rhombohedral bismuth iron oxide by HSE06 => calculated largest energy gap near the Fermi level 3.520 eV, calculated ε(lowest unoccupied) − ε(highest occupied) 3.520 eV, maximum local spin moment 4.065 Bohr magnetons; vs experiment: ordered moment = 3.8 μB (for Fe, approximate)
potassium lead oxide K2Pb2O3 [No. 199], bismuth incorporated on the lead sublattice, substitution level 1/8 by SCAN => calculated largest energy gap near the Fermi level 1.369 eV, calculated ε(lowest unoccupied) − ε(highest occupied) 0.000 eV
Cu3N [Pm-3m] by LDA => calculated largest energy gap near the Fermi level 0.282 eV, calculated ε(lowest unoccupied) − ε(highest occupied) 0.282 eV; vs experiment: optical gap = 1.92 eV (anti-ReO3, UV-vis absorption)
ordered chalcopyrite zinc tin diphosphide, magnesium incorporated on the zinc sublattice, substitution level 1/8 by DD-r²SCANH => calculated largest energy gap near the Fermi level 1.668 eV, calculated ε(lowest unoccupied) − ε(highest occupied) 1.668 eV; vs experiment: ZnSnP2 (chalcopyrite, I-42d): band gap = 1.45 eV (300 K, direct, undoped)
bismuth orthosilicate [No. 220], mercury incorporated on the bismuth sublattice, substitution level 1/8 by HSE06 => calculated largest energy gap near the Fermi level 3.673 eV, calculated ε(lowest unoccupied) − ε(highest occupied) 0.000 eV, net spin magnetic moment per cell 1 Bohr magnetons, maximum local spin moment 0.082 Bohr magnetons; vs experiment: undoped Bi4Si3O12 (I-43d): optical gap = 4.35 eV (single crystal, transmission cut-off wavelength)
Al6As5Sb [No. 25], neutral arsenic on the antimony site, 48 atoms per supercell by HSE12 => calculated largest energy gap near the Fermi level 1.995 eV, calculated ε(lowest unoccupied) − ε(highest occupied) 1.995 eV
rhombohedral barium bismuth oxide, silver incorporated on the bismuth sublattice (site 1 of 2), 12.5% Ag substitution by HSE06 => calculated largest energy gap near the Fermi level 0.428 eV, calculated ε(lowest unoccupied) − ε(highest occupied) 0.000 eV
scandium tantalum niobium oxide Sc2TaNbO8 [No. 71] by HSE06 => calculated largest energy gap near the Fermi level 3.643 eV, calculated ε(lowest unoccupied) − ε(highest occupied) 3.643 eV
tritin tetraoxide [No. 14] by r²SCAN+rVV10 => calculated largest energy gap near the Fermi level 2.078 eV, calculated ε(lowest unoccupied) − ε(highest occupied) 2.078 eV; vs experiment: Sn3O4 (P21/c): band gap = 2.61 eV (nanostructure, diffuse reflectance)
barium metavanadate [No. 12], neutral oxygen-site vacancy (site 3 of 3), 27 atoms per supercell by r2SCAN => calculated largest energy gap near the Fermi level 2.330 eV, calculated ε(lowest unoccupied) − ε(highest occupied) 0.295 eV
KMnF2Cl2 [No. 12], neutral fluorine-site vacancy, 24 atoms per supercell by r2SCAN (remark: not the ground state) => calculated largest energy gap near the Fermi level 0.714 eV, calculated ε(lowest unoccupied) − ε(highest occupied) 0.714 eV
BaBS3 [No. 1], neutral sulfur-site vacancy (site 1 of 6), 30 atoms per supercell by LDA => calculated largest energy gap near the Fermi level 1.478 eV, calculated ε(lowest unoccupied) − ε(highest occupied) 1.478 eV
gallium aluminum antimonide Ga3Al5Sb8 [No. 160] by HSE06 => calculated largest energy gap near the Fermi level 1.223 eV, calculated ε(lowest unoccupied) − ε(highest occupied) 1.223 eV
Cd3Zn3S4Se2 [No. 115], neutral selenium-site vacancy, 24 atoms per supercell by PBEsol => calculated largest energy gap near the Fermi level 1.079 eV, calculated ε(lowest unoccupied) − ε(highest occupied) 1.079 eV
α-AgGaO2 [R-3m], Sb substituting for Ag, 1 in 7 by HSE06 (remark: doubtful: a hybrid seldom loses a moment, so this one has probably kept a false state from its start) => calculated largest energy gap near the Fermi level 1.427 eV, calculated ε(lowest unoccupied) − ε(highest occupied) 0.000 eV, net spin magnetic moment per cell 0.000 Bohr magnetons, maximum local spin moment 0.000 Bohr magnetons; vs experiment: undoped AgGaO2 (R-3m): optical gap = 2.4 eV (powder, optical onset)
V2SiO5 [No. 141], aluminum incorporated on the silicon sublattice, substitution level 1/4 by HSE06 => calculated largest energy gap near the Fermi level 1.345 eV, net spin magnetic moment per cell 15 Bohr magnetons, maximum local spin moment 1.628 Bohr magnetons